formula	symmetry	method	result	measured
hexagonal SrRh₂	#194	r2SCAN	main component Vzz of the EFG tensor at Sr 0.71 ×10²¹ V/m²; asymmetry parameter η of the Sr EFG tensor 0.00; magnitude of e²qQ/h at the Sr site 5.26 MHz; Sr NQR frequency ν_NQR (highest line) 0.876 MHz	-
orthorhombic YZn₅Ga₂	#71	r2SCAN	DOS(EF) 0.27 per eV per atom	-
monoclinic InCr₂F₆	#5	r2SCAN+U	energy above hull (E_hull) 87 meV per atom; density ρ 3.69 g/cm3	-
monoclinic Zr₂CuSi	#11	r2SCAN	mean Zr Bader volume 15.6 Å³; mean Cu Bader volume 18.7 Å³; mean Si Bader volume 21.7 Å³	-
orthorhombic La₂YBi₃	#71	r2SCAN+rVV10	solar energy absorption of an opaque layer 59 %; daylight transmission at 10 nm thickness 34 %; width of the hyperbolic region 0.00 eV; average imaginary part of the interband relative permittivity (800–2500 nm) 11	-
orthorhombic La₆Rh₄Ag	#63	r2SCAN	5d orbital population per La atom (occupied states) 2.1; centre of gravity of the occupied La 5d states with respect to the Fermi energy -2.07 eV; 4f orbital population per La atom (occupied states) 0.2; centre of gravity of the occupied La 4f states with respect to the Fermi energy -2.05 eV; 4d orbital population per Rh atom (occupied states) 8.4; centre of gravity of the occupied Rh 4d states with respect to the Fermi energy -2.52 eV	-
LiAgPd2F6	R3	r2SCAN	valence-band hole effective mass within the ab plane 15 m₀; mh* (∥ c) 22 m₀	-
cubic LiCu₃MnS₄	#215	r2SCAN	3d-projected local density of states at the Fermi level per eV per copper atom 0.34; 3d-projected local density of states at the Fermi level per eV per manganese atom 0.76; 3p-projected local density of states at the Fermi level per eV per sulfur atom 0.47	-
rhombohedral RbAcSe₂	#166	r2SCAN+rVV10	valence-band hole effective mass within the ab plane 1.2 m₀; mh* (∥ c) 3.5 m₀	-
monoclinic Rb₂NiNp₃O₁₂	#12	r2SCAN+U	ΔHf -2.43 eV atom⁻¹	-
rhombohedral TlAtO₃	#160	r2SCAN shifted to the HSE06 gap+SOC	calculated E_onset − Eg 0.01 eV; absorption threshold for vertical transitions at α = 10 μm⁻¹ 2.71 eV; absorption coefficient at 589 nm from direct transitions 5.0 per μm; ideal solar cell efficiency η (thickness L = 0.5 μm, direct absorption) 33.1 %	-
rhombohedral Y₈SnAs₃Te₄	#166	r2SCAN+rVV10	real part ε1 of the complex permittivity for 633 nm light 5.9; imaginary part of the relative permittivity at 633 nm 6.8	-
Ba2Te2S5	P-1	r2SCAN+rVV10	pressure coefficient of the band gap dE_g/dP -99.7 meV/GPa; calculated bandgap volume deformation potential αV 2.34 eV; calculated dE_g^dir/d ln V 2.54 eV; bulk modulus 23.5 GPa	-
orthorhombic LiCoGeO₄	#74	r2SCAN+U	ΔHf -1.84 eV atom⁻¹	-
monoclinic CoPt₃	#12	r2SCAN	average volume per atom 14.5 Å³ per atom	CoPt3 (Pm-3m): volume = 14.06 Å³/atom (diffraction)
orthorhombic NaLiPo	#62	r2SCAN+rVV10	average volume per atom 26.1 Å³ per atom	-